Computed values

According to HSE06 hybrid DFT, the (10-10) surface of LaRhGa in P-62m (18.4 Å film) has a WF of 2.53 eV. At the r2SCAN meta-GGA level, a neutral C vacancy in YPt2B2C in I4/mmm (30-atom cell) shows an electronic density of states near the Fermi level (within about 0.4 eV) of 0.304 states/eV per atom. At the DD-r²SCANH level, the Ag_Mg defect in alpha-PbO2-type magnesium fluoride (on 1 of 8 sublattice sites) shows a calculated electronic gap between occupied and empty levels of 7.114 eV, a cell spin magnetic moment of 1 μB and a largest atomic spin magnetic moment of 0.787 μB. At the r²SCAN+SOC level, the neutral F_i defect in RbLiHgF6 (rubidium lithium mercury fluoride) in P312, no. 149 (calculated in a cell of 27 atoms) shows an electronic density of states near the Fermi level (within about 0.4 eV) of 0.403 states/eV per atom. At the DFT-LDA level, Fe12CoNiPt2 in I4/mmm (remark: doubtful: it includes the strain energy of another functional's geometry) shows a ΔE_mix vs. P4/mmm Fe6CoPt and P4/mmm Fe6NiPt of 3.229 meV atom⁻¹. According to r2SCAN meta-GGA, Be substituting for Si in B20 NiSi in P213 (1 in 16) has an energy of substitution of -1.26 eV. According to PET-OMat-S (machine-learned potential), the neutral V_Ba defect in Ba-Ni-Zn compound BaNi3Zn2 in P6/mmm, no. 191 (relative to the pure elements, supercell of 36 atoms) has an E_form of 1.14 eV. According to AM05, a film, in (100) orientation, of Ru-Rh-Pt compound RuRh4Pt4 (film thickness ~8 Å, plane indexed on the ordered lattice) has a calculated band gap of 0.00 eV. According to r2SCAN meta-GGA, the (100) surface of La-Ir-Ga compound LaIrGa3 in I4mm, no. 107 (d_slab = 8.6 Å) has a surface energy σ of 1.19 J m-2. At the DFT-LDA level, the Al_Sn defect (6-fold site) in Ni-Sn compound Ni3Sn2 in C2/m, no. 12 (on 1 of 12 sublattice sites) shows an electronic density of states near the Fermi level (within about 0.4 eV) of 0.563 states/eV per atom. According to HSE06 hybrid DFT, S substituting for Cl in ThTlTe2Cl in P-1 (1 in 6) has a calculated widest DOS gap near the Fermi level E_F of 1.848 eV and a calculated electronic gap between occupied and empty levels of 0.000 eV. At the DFT (PBEsol) level, the neutral Rh_Na defect (site 2 of 2) in Na2LiRhCl6 (sodium lithium rhodium chloride) in R3, no. 146 (calculated in a cell of 30 atoms) (remark: doubtful: the moment doesn't fit the electron count, so bands are partly filled on this k-mesh) shows a cell spin magnetic moment of 1.022 μB and a largest atomic spin magnetic moment of 0.406 μB. At the HSE12s level, the neutral O_i defect in Mg6CrMnO8 (magnesium chromium manganese oxide) in P4/mmm, no. 123 (calculated in a cell of 32 atoms) shows a cell spin magnetic moment of 16 μB and a largest atomic spin magnetic moment of 4.362 μB. At the HSE06 hybrid DFT level, a neutral O interstitial in Ti2InGa in P4/mmm (32-atom cell) shows an electronic density of states near the Fermi level (within about 0.4 eV) of 0.460 states/eV per atom. According to DFT (PBEsol), CaPdNiP2 (calcium palladium nickel phosphide) in I-4m2, no. 119 has an incompressibility of 129 GPa. At the HSE06+D3 level, a sheet of Li2H6PtO6 in P-3 (2 layers) shows a calculated direct gap E_g,dir of 4.834 eV. At the r2SCAN meta-GGA level, ThZrTiO6 (thorium zirconium titanium oxide) in Cm, no. 8 (remark: doubtful) shows a CBM effective mass of 3.82 mₑ. According to r2SCAN meta-GGA, MnO in P-62m (remark: doubtful) has a V/N of 11.7 Å^3/atom. As measured, MnO (Fm-3m) has a volume of 11.02 Å³/atom (diffraction). According to optB88-vdW, CaCuAl in I4/mmm has an electronic density of states near the Fermi level (within about 0.2 eV) of 0.350 states/eV per atom. According to PET-OMat-S (machine-learned potential), Rb2MnI6 (rubidium manganese iodide) in Fm-3m, no. 225 has a heat of formation of -0.97 eV/atom. At the WC level, the Ni-Cu-Al compound Ni3Cu3Al2 in P3m1, no. 156 shows an electronic density of states near the Fermi level (within about 0.4 eV) of 0.793 states/eV per atom, an electron spin polarization in an energy window around E_F of -34.02 % and a largest atomic spin magnetic moment of 0.613 μB. At the r2SCAN meta-GGA level, the (110) surface of Zn-In-Sn compound ZnInSn in F-43m, no. 216 (d_slab = 18.6 Å) shows a WF of 4.18 eV. At the r²SCAN+SOC level, the neutral V_Pt defect (site 3 of 3) in Pt-In compound Pt3In in C2/m, no. 12 (calculated in a cell of 32 atoms) shows an electronic density of states near the Fermi level (within about 0.4 eV) of 0.564 states/eV per atom. At the r2SCAN meta-GGA level, the (100) surface of TaRuRhGe in I-4m2 (8.0 Å film) shows a surface energy σ of 2.47 J m-2. According to HSE06 hybrid DFT, Lu substituting for La in La2Fe2Al2C in C2/m (1 in 8) has an electronic density of states near the Fermi level (within about 0.4 eV) of 0.360 states/eV per atom. At the HSE06 hybrid DFT level, the Ni_Cu defect (site 2 of 2) in CuBiO2 (copper bismuth oxide) in P-1, no. 2 (on 1 of 6 sublattice sites) (remark: doubtful: it includes the strain energy of another functional's geometry) shows an energy of substitution of -0.21 eV. At the r2SCAN meta-GGA level, the neutral V_Rh defect (site 5 of 5) in Cr-Fe-Rh compound CrFeRh14 in P4/mmm, no. 123 (calculated in a cell of 32 atoms) (remark: doubtful) shows an average outward movement of the atoms coordinating the defect site of -0.028 angstrom and a maximum change in position of a host atom of 0.058 angstrom. According to TASK, a sheet of YHBrI in R3m (3 layers) (remark: doubtful) has a VBM depth below vacuum of 6.67 eV. At the sX-LDA level, LaBiO2I2 in P4mm shows a calculated band gap of 2.08 eV. According to DFT (PBEsol), the neutral Y_Ga defect in Y-Cu-Ga compound YCu2Ga2 in I4/mmm, no. 139 (relative to the pure elements, supercell of 25 atoms) has an E_form of 1.96 eV. According to r²SCAN+D3(BJ), the Br_I defect (site 2 of 3) in ZrI2Cl in Amm2, no. 38 (on 1 of 16 sublattice sites) has an a-axis length of 6.390 angstrom, a b-axis lattice constant of 12.38 angstrom, a c of 7.309 angstrom, a ⟨d_NN⟩ (dopant site, 2-fold coordination) of 2.730 angstrom and a per-atom volume change ΔV/V_0 of -0.245 %. At the AM05 level, Hf5ZnSb3 in P63/mcm shows an electronic density of states near the Fermi level (within about 0.4 eV) of 0.479 states/eV per atom.